Computed values

When a thin (100)-oriented layer of ytterbium gold silicide YbAu2Si2 (approximately 11 Å thick, with Ni on the outermost Au sites) is calculated with DFT-HSE06, the calculated band gap is 0.00 eV.

We ran DFT-r2SCAN on rhombohedral CaTiO3 (calcium titanium trioxide) [R-3, No. 148] and found that its calculated band gap is 4.15 eV. In experiments on CaTiO3 (orthorhombic perovskite, Pnma), the band gap is 3.5 eV.